{"compound": "Sb2Se2Te", "space_group": "R3m", "method": "HSE06@PBE", "remark": "doubtful: the step to a band edge, which was taken from another method's bands, may not hold here", "computed minimum vertical band gap [eV]": 0.211}
{"compound": "Ga2NAs", "space_group": "P-4m2, No. 115", "system": "neutral vacancy on the As sublattice, 32-atom cell, from the pure elements", "method": "PBEsol+D3(BJ)", "remark": "doubtful: it includes the strain energy of another functional's geometry", "defect formation enthalpy ΔHf [eV]": -0.2}
{"compound": "Co2NiSi6", "space_group": "P-3m1", "method": "DFT-LDA", "formation energy from the elements [eV per atom]": -0.6}
{"compound": "NaLi5S6 (sodium lithium sulfide)", "space_group": "Amm2, No. 38", "method": "GGA-PBEsol", "volume per atom [Å³ per atom]": 17}
{"compound": "intermetallic MgAl4", "space_group": "P-1, No. 2", "system": "(010) facet, 4.7 Å film", "method": "EAM (force field)", "remark": "doubtful", "specific surface energy [J m⁻²]": 1.0}
{"compound": "ScZnInO4 (scandium zinc indium oxide)", "space_group": "R3m, No. 160", "system": "(11-20) facet, 8.5 Å film", "method": "r2SCAN meta-GGA", "electron affinity (EA) [eV]": 3.2}
{"compound": "RuRhAgAl", "space_group": "F-43m", "system": "neutral Al-on-Ru antisite, 32-atom cell, from the pure elements", "method": "r2SCAN meta-GGA", "defect formation enthalpy ΔHf [eV]": -1.5}
{"compound": "cubic diamond (C)", "system": "(110) facet, 12.6 Å film, hydrogen-capped", "method": "rSCAN", "computed minimum vertical band gap [eV]": 2.441, "experiment": "bulk C (Fd-3m): smallest direct gap = 7.3 eV (ultraviolet reflectance with Kramers-Kronig analysis)"}
{"compound": "Ta5Si3 (tantalum silicide)", "space_group": "Fmmm, No. 69", "system": "neutral vacancy on the Ta sublattice (11-fold site), 32-atom cell", "method": "GGA-PBEsol", "mean outward relaxation of the nearest neighbours around the defect [Å]": -0.041, "max. displacement of host atoms [Å]": 0.236}
{"compound": "ordered Mg2Sn0.5Si0.5O4", "space_group": "F-43m, No. 216", "system": "P at the O position (next to 1 Si), 12.5% P", "method": "GGA-PBE", "total spin moment per cell [μB]": 0.976, "largest single-site spin moment (m_max) [μB]": 0.341}
{"compound": "wurtzite InSb", "space_group": "P63mc", "system": "(10-10) surface, 8.0 Å film", "method": "WC", "computed VBM–CBM gap [eV]": 0.7, "experiment": "bulk InSb (ZnS type, F-43m): band gap = 0.17 eV (298 K)"}
{"compound": "hexagonal La2O3", "space_group": "P-3m1, No. 164", "system": "(0001) facet, 12.1 Å film", "method": "MACE-MPA-0+D3(BJ) (machine-learned potential)", "specific surface energy [J m⁻²]": 1.0}
{"compound": "WC-type NbN", "system": "(11-20) facet, 8.9 Å film", "method": "PET-MAD-S 1.6 (machine-learned potential)", "specific surface energy [J m⁻²]": 3.3}
{"compound": "Zn2TeSe", "space_group": "Pmc21", "method": "GGA-PBEsol", "formation energy from the elements [eV per atom]": -0.5}
{"compound": "Rb4CaCd3Cl12 (rubidium calcium cadmium chloride)", "space_group": "Im-3m, No. 229", "method": "DFT-LDA", "remark": "doubtful: the cell and its end members may not have kept one structure", "energy of mixing ΔE_mix (reference states: RbCaCl3 and RbCdCl3, both in space group Pm-3m) [meV atom⁻¹]": -0.153}
{"compound": "ordered TiSi0.5Ge1.5", "space_group": "P2/c, No. 13", "system": "(001) facet, 6.5 Å film", "method": "GGA-PBEsol", "electron work function [eV]": 4.1}
{"compound": "Al4P3Sb", "space_group": "Amm2", "system": "neutral P vacancy (site 1 of 2), 32-atom cell", "method": "revPBE+D3(BJ)", "remark": "doubtful", "total spin moment per cell [μB]": 0.362, "largest single-site spin moment (m_max) [μB]": 0.065}
{"compound": "L10 FePt", "space_group": "P4/mmm, No. 123", "system": "under +1.6% of biaxial strain in the (001) plane", "method": "revPBE", "density of states within about 0.4 eV of the Fermi energy [states/eV per atom]": 0.760, "spin polarization ratio near the Fermi energy [%]": -49.47, "largest single-site spin moment (m_max) [μB]": 2.983, "experiment": "FePt (P4/mmm): ordered moment = 2.8 μB (for Fe, by neutron diffraction, on a bulk sample)"}
{"compound": "TaIrO4 (tantalum iridium oxide)", "space_group": "Pmn21, No. 31", "system": "La at the Ta position, 1 in 4", "method": "r2SCAN meta-GGA", "density of states within about 0.4 eV of the Fermi energy [states/eV per atom]": 0.255}
{"compound": "Ti5MoN6 (titanium molybdenum nitride)", "space_group": "C2/m, No. 12", "method": "r2SCAN meta-GGA", "formation energy from the elements [eV per atom]": -1.7}
{"compound": "B2SbAs", "space_group": "R3m, No. 160", "system": "Si at the B position (next to 3 As and 1 Sb), 1 in 16", "method": "GGA-PBEsol", "computed energy gap between occupied and unoccupied states [eV]": 0.000, "computed width of the largest electronic gap close to EF [eV]": 0.291}
{"compound": "CsRbNaScF6", "space_group": "F-43m", "method": "DFT-LDA", "formation energy from the elements [eV per atom]": -3.6}
{"compound": "ordered InP0.2As0.8", "space_group": "R3m, No. 160", "method": "PET-MAD-S 1.6 (machine-learned potential)", "volume per atom [Å³ per atom]": 28}
{"compound": "intermetallic LiMg2Ag", "space_group": "Fm-3m, No. 225", "system": "(110) facet, 11.8 Å film", "method": "GGA-PBEsol", "density of states within about 0.2 eV of the Fermi energy [states/eV per atom]": 0.470}